DFT (PBEsol) predicts that Y2Se3 in C2/m has a formation energy of -1.90 eV per atom. DFT (r2SCAN) predicts that YZrSn in P4/nmm has a volume of 26.3 Å³ per atom. hybrid DFT (HSE06) gives niobium(IV) carbide in Cmcm a volume of 12.2 Å³ per atom. In the lab, NbC (Fm-3m) shows a volume of 11.16 Å³/atom (diffraction). DFT (PBEsol) gives Mg2PbS3 in P-3m1 an elastic constant C13 of 48.27 GPa, an elastic constant C33 of 130.0 GPa, an elastic constant C44 of 49.07 GPa, a Poisson's ratio (Hill average) of 0.258, a longitudinal speed of sound in a polycrystal of 5.088 km/s and a transverse speed of sound in a polycrystal of 2.906 km/s. DFT (PBEsol) predicts that Fe6ZnGe in P4/mmm (remark: without LO-TO splitting) has a highest zone-center phonon of 305 cm⁻¹. DFT (r2SCAN) gives MgCdSn2O6 in Pm a highest zone-centre vibration of the computed cell of 696.7 cm⁻¹ and an energy of mixing from CdSnO3 and MgSnO3 in the P21/m structure of 16.84 meV/atom. DFT (r2SCAN) gives KSeO2H in P21/m an elastic Debye temperature of 228.1 K. DFT (r2SCAN) gives Te5Se3O18 in R3 (remark: doubtful: it includes the strain energy of another functional's geometry) an energy of mixing from Te4O9 and Se4O9 in the R-3 structure of -31.34 meV/atom.